First-principles data

K2TeO4 (space group I4/mmm) | MACE-MPA-0 (machine-learned potential) | volume per atom 16.1 Å³/atom [experiment: K2TeO4 (Pnma): volume 18.52 Å³/atom (diffraction)]
orthorhombic Nb2V3Cr (space group Cmmm) | PET-OMat-S (machine-learned potential) | volume per atom 14.8 Å³/atom
CuAu-ordered CuAlSe2 (space group P-4m2) | rVV10 | volume per atom 22.0 Å³/atom [experiment: CuAlSe2 (I-42d): volume 21.54 Å³/atom (diffraction)]
orthorhombic NaAuS (space group Cmcm) | DFT (PBEsol) | volume per atom 22.8 Å³/atom
EuB2 (space group I4/mmm) | HSE12s (remark: not the ground state) | volume per atom 17.1 Å³/atom
AlB3N4 (space group Pm) | rev-vdW-DF2 | volume per atom 7.6 Å³/atom
tetragonal Hf3TaCN3 (space group P4/mmm) | MACE-MPA-0 (machine-learned potential) | volume per atom 11.6 Å³/atom
trigonal lithium indium ditelluride (LiInTe2) (space group P-3m1), under an applied pressure of 2 GPa | DFT-LDA | volume per atom 24.1 Å³/atom
L12 NiPt3 (space group Pm-3m) | MACE-MPA-0 (machine-learned potential) | volume per atom 14.6 Å³/atom
tetragonal Sr2Ag2SeTeF2 (space group P4mm) | PET-MAD-S 1.6 (machine-learned potential) | volume per atom 21.6 Å³/atom
spinel magnesium orthogermanate, +2.4% uniaxial strain parallel to [001] | DFT (PBEsol) | volume per atom 10.2 Å³/atom [experiment: unstrained Mg2GeO4 (Fd-3m): volume 10.01 Å³/atom (diffraction)]
rhombohedral Ba8Ni3Pt (space group R-3m) | r2SCAN meta-GGA | volume per atom 44.0 Å³/atom
Ta2Nb5 (space group R-3m) | DFT-LDA | volume per atom 17.1 Å³/atom
Hf2CSe (space group P63/mmc) | r2SCAN meta-GGA | volume per atom 15.9 Å³/atom
Hf2Al (space group P-62m) | r2SCAN meta-GGA | volume per atom 20.2 Å³/atom
A15 Nb3Ir | DFT-LDA | volume per atom 16.3 Å³/atom [experiment: volume 16.89 Å³/atom (diffraction)]
tetragonal BaRuAs (space group P4/nmm) | MACE-MPA-0 (machine-learned potential) | volume per atom 28.9 Å³/atom
ScTiFe4 (space group F-43m) | AM05 (remark: doubtful) | volume per atom 12.8 Å³/atom
Au3Pd (space group Pmm2) | r2SCAN meta-GGA | volume per atom 16.9 Å³/atom
hexagonal boron nitride, under an applied pressure of 2 GPa | DFT-LDA | volume per atom 8.2 Å³/atom [experiment: BN (P63/mmc) at ambient pressure: volume 9.04 Å³/atom (diffraction)]
cubic TiRuNiAl (space group F-43m) | r2SCAN+rVV10 | volume per atom 13.2 Å³/atom
triclinic Pd2P4S5O7 (space group P1) | r2SCANh | volume per atom 16.5 Å³/atom
rutile vanadium(IV) oxide (space group P4_2/mnm), under an applied pressure of 4.5 GPa | DFT (PBEsol) | volume per atom 9.4 Å³/atom [experiment: VO2 (P42/mnm) at ambient pressure: volume 9.77 Å³/atom (diffraction)]
orthorhombic W3VCN (space group Imm2), (010) biaxial strain, ε = +1.5% | DFT (PBEsol) | volume per atom 11.9 Å³/atom